First-principles data

beryllium mercury zinc telluride BeHgZn₂Te₄ (space group C2), (001)-plane biaxial strain: +2.4%, cell clamped out of plane / SevenNet-0 (machine-learned potential) / energy relative to the unstrained cell 10.14 meV/atom / mean in-plane stress, positive in tension 2.199 GPa
simple cubic Sb, at 6 GPa / DFT-PBEsol / volume 26.5 Å³/atom; vs experiment: Sb (Pm-3m) at ambient pressure: volume = 31.55 Å³/atom (diffraction)